At the rVV10 level, LiSeO3F (C2/m) (in the LiSO3F lattice) (remark: without LO-TO splitting) shows a highest zone-center phonon frequency of 936 cm⁻¹. According to GGA-PBEsol, SrHgIn2Ge (I4mm) (remark: without LO-TO splitting) has a highest zone-center phonon frequency of 190 cm⁻¹. At the SCAN level, YIn2Al (P4/mmm) (remark: doubtful) shows a density of states within about 0.2 eV of the Fermi level of 0.433 states/eV per atom and a mean Fermi velocity of 6.660 10⁵ m/s. At the TASK level, CaMg2Te3 (Immm) shows a hole mass (harmonic mean over directions) of 0.420 m_e. At the optB88-vdW level, CdIn2SiP4 (I-42m) shows a computed band gap of 1.15 eV. According to r²SCAN, AgTaO3 (R-3c) has a highest zone-centre vibration of the computed cell of 926.6 cm⁻¹. According to GGA-PBEsol, PdPt3Ni4Ge2Si2 (I4mm) has a bulk modulus of 215 GPa. At the GGA-PBEsol level, HfGe (Pnma) shows a formation energy of -0.73 eV per atom. At the PET-MAD-S 1.6+D3(BJ) (machine-learned potential) level, NaAlP2Se6 (C2) shows a formation energy of -0.60 eV per atom. According to r²SCAN+D3(BJ), Zn2AlNO2 (Cmc2_1) has a mean electron effective mass of 0.27 electron masses. According to GGA-PBEsol, ScNi2P2 (P-3m1) has a formation energy of -0.97 eV per atom. According to GGA-PBEsol, In4As3Bi (Amm2) has a density of 6.083 g/cm³, a mean distance to the nearest neighbour of 2.671 Å, a lattice constant a of 4.405 Å, a lattice constant b of 8.840 Å, a lattice constant c of 12.52 Å and a mean distance from the In site to its 4 nearest neighbours of 2.707 Å. According to r²SCAN, InAl4SbP4 (Cm) has a formation energy of -0.55 eV per atom. At the GGA-PBEsol level, Sn2CGe (P-4m2) shows a density of states within about 0.2 eV of the Fermi level of 0.115 states/eV per atom, a shear modulus (Hill average) of 37.44 GPa, a Young's modulus (Hill average) of 97.03 GPa, an elastic constant C11 of 127.2 GPa, an elastic constant C12 of 57.60 GPa and an elastic constant C13 of 59.24 GPa. At the HSE level, Cd2YBiO6 (R3) shows a computed smallest direct gap of 2.575 eV. At the r²SCAN+rVV10 level, L12 Ni3Co (remark: doubtful: the cells may be in different spin or electronic states, so their differences needn't come from the stated change) shows a density of states within about 0.2 eV of the Fermi level of 1.081 states/eV per atom, a mean Fermi velocity of 2.826 10⁵ m/s, a spin polarisation near the Fermi level of -76.67 % and a largest spin moment on one atom of 1.942 μB. Measurements on Ni3Co (alloy, Fm-3m) find an ordered moment of 1.9 μB (for Co, neutron diffuse scattering). At the PET-OMat-S (machine-learned potential) level, NiAs-type AlP shows a volume of 16.2 Å³ per atom. At the GGA-PBEsol level, BeZnPbTe3 (Cc) shows a hole mass (harmonic mean over directions) of 0.494 m_e, a shear modulus (Hill average) of 11.96 GPa, a Young's modulus (Hill average) of 32.15 GPa, a Poisson's ratio (Hill average) of 0.344 and a longitudinal speed of sound in a polycrystal of 2.820 km/s. At the GGA-PBEsol level, Ca3InO (Pm-3m) (under 2 GPa) shows a volume of 21.6 Å³ per atom. At the r²SCAN level, LaScGa4 (P6/mmm) shows a computed band gap of 0.00 eV. According to r²SCAN+rVV10+SOC, CaCsSCl (R3m) has a computed band gap of 3.53 eV. According to GGA-PBEsol, WTiZr2S8 (C2/m) has a density of states within about 0.4 eV of the Fermi level of 0.377 states/eV per atom, a shear modulus (Hill average) of 31.50 GPa, a Young's modulus (Hill average) of 77.64 GPa, a highest zone-centre vibration of the computed cell of 361.3 cm⁻¹, a Poisson's ratio (Hill average) of 0.232 and a longitudinal speed of sound in a polycrystal of 4.412 km/s. According to PET-OMat-S (machine-learned potential), BePb3S4 (C2/m) has a bulk modulus of 24 GPa. At the GGA-PBEsol level, Au2SnSb2 (R-3m) (remark: without LO-TO splitting) shows a highest zone-center phonon frequency of 124 cm⁻¹. According to PET-OMat-S (machine-learned potential), Al5N2Sb3 (Imm2) has a volume of 20.0 Å³ per atom. At the r²SCAN level, CoBi2O6 (P-31m) (+1.6% uniaxial strain along [0001]) shows a density of 8.342 g/cm³. According to HSE, AlGa2PAs2 (I-4m2) has a volume of 22.1 Å³ per atom. According to PET-MAD-S 1.6 (machine-learned potential), AuZn (Pmma) (remark: doubtful) has a highest zone-centre vibration of the computed cell of 170.5 cm⁻¹. At the GFN1-xTB (tight binding) level, Be3ZnSe4 (P-43m) (under 10 GPa) (remark: without LO-TO splitting) shows a highest zone-center phonon frequency of 629 cm⁻¹. At the PET-OMat-S (machine-learned potential) level, MnNi3S4 (P-43m) (-2.25% biaxial strain in the (110) plane, other dimensions held) shows a lowest optical phonon at the zone centre (negative if imaginary) of 107.7 cm⁻¹. According to rVV10, CdGe3I8 (R-3m) has a hole mass (harmonic mean over directions) of 0.843 m_e, a shear modulus (Hill average) of 9.12 GPa, a Young's modulus (Hill average) of 23.64 GPa, an elastic constant C11 of 37.84 GPa, an elastic constant C12 of 13.73 GPa and an elastic constant C13 of 11.16 GPa. According to GGA-PBEsol, Ta2Ge (I4/mcm) has a volume of 16.5 Å³ per atom.